DFT results

* yttrium niobate (P2/c), at 7.5 GPa: PBEsol volume 11.5 Å³ per atom [experiment: YNbO4 (C2/c) at ambient pressure: volume 12.22 Å³/atom (diffraction)]
* K3Cu3P2 (R-3m), at 2 GPa: HSE06 volume 22.4 Å³ per atom [experiment: K3Cu3P2 (R-3m) at ambient pressure: volume 23.53 Å³/atom (diffraction)]
* Sr3Bi2Se4Te2 (R-3m), on the lattice of Sr3Bi2S4Te2: HSE06+D3(BJ) lowest optical phonon at the zone centre (negative if imaginary) 33.58 cm⁻¹
* AuAgZnIn (F-43m): PET-OMAD-S (machine-learned potential) volume 17.4 Å³ per atom
* ScPt2Pb (Fm-3m): r2SCAN density 14.23 g/cm³, mean distance to the nearest neighbour 2.898 Å, lattice constant a 6.692 Å, mean distance from the Pt site to its 8 nearest neighbours 2.898 Å
* SrCa4CdSe6 (C2/m): r2SCAN (remark: without LO-TO splitting) top optical phonon 234 cm⁻¹
* ZrSi (Fm-3m): r2SCAN-L energy of formation -0.70 eV per atom [experiment: ZrSi (phase not stated): formation enthalpy -159 kJ/mol]
* PdSi2 (I4/mcm): PBEsol energy of formation -0.22 eV per atom
* Ca3Tl3SeS2Cl3 (Cm), +2% uniaxial strain along [100], other dimensions held: r2SCAN calculated smallest direct gap 3.140 eV
* PdPtGeSi (Pmc21), on the lattice of CoPtGeSi: r2SCAN density of states within about 0.2 eV of the Fermi level 0.212 states/eV per atom
* AgAl6 (C2/m): EAM (force field) shear modulus (Hill average) 26.70 GPa, Young's modulus (Hill average) 72.76 GPa, Poisson's ratio (Hill average) 0.362, longitudinal speed of sound in a polycrystal 5.675 km/s, transverse speed of sound in a polycrystal 2.635 km/s, elastic Debye temperature 346.1 K
* Pt2RhAl (P4/mmm): r2SCAN volume 14.3 Å³ per atom
* SiC (Cmmm): BEEF-vdW volume 14.7 Å³ per atom [experiment: SiC (R3m): volume 10.33 Å³/atom (diffraction)]
* KSrCO3F (P-6m2): HSE06 calculated band gap 6.06 eV [experiment: optical gap 6.36 eV (single crystal, UV transmission cut-off wavelength)]
* Sc4Te7Se (Cm): HSE06 calculated band gap 0.00 eV
* HgSb2Se2Cl2 (C2/m), +0.8% biaxial strain in the (001) plane: HSE06 calculated smallest direct gap 1.454 eV